Simulation summary

Compound	Space group	System	experiment	Method	Remark	Calculated energy band gap [eV]
ordered Hf0.5Zr0.5CoNiIn	P-4m2	-	-	HSE12s	-	0.00
AlCa2Si	-	slab cut parallel to the (010) plane, ca. 11 Å thick, in the ordered crystal's own setting, outermost Ca sites occupied by Zr	-	HISS	-	0.00
(1 1 0) F6PbZr surface	Cmme	t_film = 9.3 Å	-	HSE06	-	6.80
LaYFe2CGe2	Cm	-	-	HSE06	-	0.00
MgSnZnZr	P-1	-	-	HSE06	-	0.00
CuGe2PdSr	I-4m2	-	-	HSE06	-	0.00
(11-20) CIrV2 surface	R3m	t_film = 7.1 Å	-	PBEsol	-	0.00
Cs2KMg2Te4Tl	Cm	-	-	HSE06	-	2.34
(0 0 1) clinopyroxene GeMnO3 surface	-	t_film = 5.2 Å	-	HISS	not the ground state	3.86
Ag3O8P2Sc	C2/m	-	-	HSE06	-	3.32
ordered Na0.5Li0.5Ta0.5Nb0.5Te2	C2/m	-	-	SOGGA	-	0.44
IrRhZnSi	F-43m	(110) surface, 8.4 Å film	-	HSEsol	-	0.00
S3SnZr	Pnma	-	band gap 1.16 eV (powder, optical measurement)	r2SCAN	-	1.26
LiCaBi	Pnma	(100) surface, 15.4 Å film	-	r2SCAN	-	0.77
(0 0 1) ordered Sc0.4In0.2Ga0.4N surface	C2/m	t_film = 9.9 Å	-	HSE06	-	1.57
La2CuSn6	Amm2	(010) surface, 8.9 Å film	-	HSE06	-	0.00
Se2Te	C2	two-dimensional (2D) nanosheet, thickness 1 layer	-	HISS	-	2.87
(1 0 0) Ba2BiKO5 surface	Immm	t_film = 8.6 Å	-	HSE06	-	2.88
H6Li2O6Pt	P-3	two-dimensional (2D) nanosheet, 2 monolayers	-	TASK	-	3.70
Ga2Pd2PtRh	-	slab cut parallel to the (110) plane, around 7 Å in thickness, indices relative to the ordered structure's axes	-	HSE06	-	0.00
HfO2	Pca2_1	-	HfO2 (amorphous): band gap 5.7 eV (electron energy loss spectroscopy)	HSE06	-	6.08
(11-20) AlCV2 surface	R3m	t_film = 8.6 Å	bulk AlCV2 (MAX phase, P63/mmc): band gap 0 eV (a metal, no gap)	r2SCAN	-	0.00
PuTa2Rh9	P-3m1	-	-	PBEsol	-	0.00
RhAu2Zn3	P4/mmm	-	-	LDA	-	0.00
Ag2Ca2Ge2La	-	slab cut parallel to the (11-20) plane, ca. 11 Å thick, in the ordered crystal's own setting, outermost Ag sites occupied by Cu	-	HSEsol	-	0.00
(1 0 0) CaClInO2 surface	C2/m	t_film = 21.6 Å	-	HSE06	-	3.37
Al3As2P	P6_3mc	-	-	HSEsol	-	2.26
Mg2N3Ta	C2/c	-	-	HSE06	-	2.69
Br6Fr2W	Fm-3m	-	-	r2SCAN	-	0.00
(1 0 0) CaIn2Pd4 surface	I4/mcm	t_film = 7.9 Å	-	HISS	-	0.00
Pb4SnTe5	Immm	-	Pb0.8Sn0.2Te (alloy, Fm-3m): band gap 0.21 eV (300 K, p-type, near-surface region, from extrapolation of capacitance curve, electrolyte capacitance-voltage)	HSE03	-	0.80
(10-10) Mn5Rh surface	P-62m	t_film = 15.1 Å	-	HSE06	-	0.00